Compound	Space group	Case	Method	Calculated electronic band gap [eV]	measured
rock-salt strontium telluride	-	biaxially strained by +3.6% in the (111) plane	HSE06@PBE	2.26	unstrained SrTe (Fm-3m): smallest direct gap = 3.6 eV (optical spectroscopy)
bromargyrite (silver(I) bromide)	-	at p = 2 GPa	hybrid DFT (HSE06)	1.85	AgBr (Fm-3m) at ambient pressure: band gap = 2.5 eV (powder, UV-vis diffuse reflectance)
CaAl2Si2-type Cd₂BaAs₂	P3̄m1, no. 164	-	DFT (LDA)	0.23	band gap = 0.73 eV (powder, photoluminescence)
B1 beryllia	-	-	DFT (LDA)	8.38	BeO (P63mc): band gap = 10.4 eV
trigonal Cd₂CaP₂	P3̄m1, no. 164	-	GW (G₀W₀@PBE)	1.44	band gap = 1.58 eV (powder, photoluminescence)
half-Heusler NiHfSi	-	at p = 4 GPa	DFT (PBEsol)	0.73	-
rhombohedral AlBP₂	R3m, no. 160	under uniaxial strain of +2% in the [112̄0] direction, other dimensions fixed	WC	0.36	-
cubic lithia	Fm3̄m, no. 225	-	GW (G₀W₀@PBE)	7.34	band gap = 8.0 eV
tetragonal VLaBN	P4/nmm, no. 129	with the lattice vectors of LaNiBN	DFT (r2SCAN)	0.00	-
zinc-blende SiGe	-	-	PBE0	1.86	Si0.5Ge0.5 (alloy, amorphous): optical gap = 1.43 eV (film, hydrogenated a-Si,Ge:H, about 50 at.% Ge, magnetron sputtered, Tauc plot)
CsKH2F4	I422	-	HSE06@PBE	8.61	-
cubic cadmium selenide	F4̄3m, no. 216	biaxially strained by -1% in the (001) plane	DFT (PBE)	0.59	unstrained CdSe (zincblende, F-43m): band gap = 1.7 eV (300 K)
Na3OCl	Pm-3m	-	GW (G₀W₀@PBE)	4.16	-
tetragonal AlBAs₂	P4̄m2, no. 115	at p = 6 GPa	DFT (PBEsol)	0.39	-
tetragonal ScLuP₂O₈	I4̄m2, no. 119	-	HSEsol	6.51	-
antifluorite sodium selenide	-	-	hybrid DFT (HSE06)	3.02	-
LiNbO2	P63/mmc	-0.75% biaxial strain in the (0001) plane	DFT (LDA)	1.73	-
rhombohedral NaNCSe	R3m, no. 160	-	DFT (PBEsol)	3.08	-
zinc-blende beryllium selenide	-	-	r²SCANh	3.63	band gap = 4.2 eV
tetragonal AlGa₂PAs₂	I4̄m2, no. 119	-	GW (G₀W₀@PBE)	1.96	-
wurtzite lithium iodide	-	-	DFT (PBEsol)	4.30	LiI (P63mc): optical gap = 6.12 eV (film, exciton spectrum)
cubic rubidium fluorosilicate	Fm3̄m, no. 225	-	hybrid DFT (HSE06)	9.64	-
hexagonal zinc telluride	P6₃/mmc, no. 194	-	HSE06+D3(BJ)	0.00	ZnTe (cubic, F-43m): band gap = 2.25 eV (300 K)
ZrSiC2	P3m1	-1.2% uniaxial strain along [11-20]	rSCAN	1.01	-